{"compound": "tetragonal H5 Li1 Na4", "space_group": "I4/mmm", "method": "PBEsol", "harmonic average of the effective mass of holes over crystal directions [m_e]": 0.760, "isotropic shear modulus μ (Hill approximation) [GPa]": 22.98, "Young's modulus E in the Hill approximation [GPa]": 53.17, "stiffness matrix element C11 [GPa]": 58.06, "stiffness matrix element C12 [GPa]": 7.78}
{"compound": "hexagonal boron nitride", "system": "(0001) in-plane biaxial strain of -1.5%", "method": "non-SCC DFTB+LJ (tight binding)", "remark": "doubtful", "harmonic average of the effective mass of holes over crystal directions [m_e]": 0.894}
{"compound": "tetragonal Al3 Ni1 Ru1", "space_group": "I4mm", "method": "PBE", "formation energy [eV atom⁻¹]": -0.6}
{"compound": "Pt3Cd3Sn2", "space_group": "Pmm2", "method": "LDA (VWN)", "mean density of states in a window of roughly ±0.2 eV centred on EF [states/eV per atom]": 0.370}
{"compound": "monoclinic Ni2 Pt1 Si4 Ta1", "space_group": "Pm", "method": "PBEsol", "mean density of states in a window of roughly ±0.2 eV centred on EF [states/eV per atom]": 0.390}
{"compound": "Li2BiAsF12", "space_group": "P-1", "system": "+0.5% uniaxial strain along [001]", "method": "SevenNet-l3i5 (machine-learned potential)", "V/N [Å³/atom]": 14}
{"compound": "trigonal Ge1 Si5 Sn2", "space_group": "P3m1", "method": "MACE-MPA-0 (machine-learned potential)", "V/N [Å³/atom]": 24}
{"compound": "monoclinic Ag1 F6 Mn1 V1", "space_group": "C2", "method": "r2SCAN", "net magnetization [μB per atom]": 0.3}
{"compound": "cubic Ag1 Tl4", "space_group": "Im-3m", "system": "pressure: 2 GPa", "method": "r2SCAN", "bulk modulus [GPa]": 42}
{"compound": "α-germanium", "method": "PBE", "V/N [Å³/atom]": 24, "expt.": "volume 22.64 Å³/atom (298 K, diffraction)"}
{"compound": "hexagonal gallium(III) antimonide (GaSb)", "space_group": "P63mc", "system": "in the InSb lattice", "method": "PBEsol", "remark": "doubtful", "isotropic shear modulus μ (Hill approximation) [GPa]": 21.82, "Young's modulus E in the Hill approximation [GPa]": 45.94, "stiffness matrix element C11 [GPa]": 48.15, "stiffness matrix element C12 [GPa]": 2.46, "stiffness matrix element C13 [GPa]": 0.13, "stiffness matrix element C33 [GPa]": 52.38, "expt.": "unstrained GaSb (cubic, F-43m): Young's modulus 76 GPa (298 K); unstrained GaSb (zincblende, F-43m): shear modulus 35.4 GPa (isotropic polycrystal average)"}
{"compound": "cubic Co1 Ni3 Si8", "space_group": "Pm-3m", "method": "AM05", "remark": "doubtful", "mean density of states in a window of roughly ±0.4 eV centred on EF [states/eV per atom]": 0.184}